{"compound": "RbDyO₂", "space_group": "No. 166", "method": "r²SCAN", "volume [A^3/atom]": 17.1, "lab value": "volume = 16.96 Å³/atom (diffraction)"}
{"compound": "(100) Mg₂PtPd₃ surface", "space_group": "No. 65", "system": "slab thickness = 4.0 Å", "method": "r2SCAN+SOC", "E_vac − EF [eV]": 4.49}
{"compound": "Cs5KBi2", "space_group": "P-6m2", "system": "neutral K-on-Cs antisite (next to 3 Bi and 6 Cs), 32-atom cell, from the pure elements", "method": "GGA-PBEsol", "E_f [eV]": -0.11}
{"compound": "MnNiN2", "space_group": "I-42d", "system": "Pt substituting for Ni, 1 in 8", "method": "rev-vdW-DF2", "mean density of states in a window of roughly ±0.4 eV centred on EF [states/eV per atom]": 0.705}
{"compound": "AgNiSO₄F", "space_group": "No. 2", "system": "neutral nickel monovacancy (site 1 of 2), supercell size: 32 atoms", "method": "r²SCAN", "net spin magnetisation per cell [Bohr magnetons]": 4, "largest single-site spin moment (m_max) [Bohr magnetons]": 1.778}
{"compound": "Zr₅Pb₃Se", "space_group": "No. 193", "system": "neutral interstitial lead, supercell size: 36 atoms", "method": "SOGGA", "mean density of states in a window of roughly ±0.4 eV centred on EF [states/eV per atom]": 0.525}
{"compound": "LiZrCu₃Au", "space_group": "No. 160", "method": "MS0", "volume [A^3/atom]": 14.6}
{"compound": "Zr2PtPdAl2", "space_group": "P-6m2", "system": "Au substituting for Pd, 1 in 6", "method": "HSE06", "remark": "doubtful", "substitutional energy [eV]": 0.41}
{"compound": "TiMnTe₄", "space_group": "No. 164", "system": "neutral titanium-on-tellurium antisite (next to 3 Mn), supercell size: 24 atoms", "method": "mBEEF", "remark": "doubtful", "mean density of states in a window of roughly ±0.4 eV centred on EF [states/eV per atom]": 0.440, "near-EF spin polarization [%]": 35.64, "net spin magnetisation per cell [Bohr magnetons]": 12.11, "largest single-site spin moment (m_max) [Bohr magnetons]": 3.669}
{"compound": "(110) LaPSe surface", "space_group": "No. 62", "system": "slab thickness = 10.3 Å", "method": "HSE06", "computed band gap [eV]": 1.09}
{"compound": "(101) Ti₅Te₄ surface", "space_group": "No. 87", "system": "slab thickness = 10.3 Å", "method": "GGA-PBEsol", "γ_surf [J/m²]": 1.35}
{"compound": "MgCd₃Zn₂S₆", "system": "(101̄0) surface slab, film thickness ca. 12 Å, Miller–Bravais indices {11-20} in the hexagonal parent, Te substitution at the outermost S positions", "method": "HSEsol", "valence band maximum below the vacuum level [eV]": 6.58}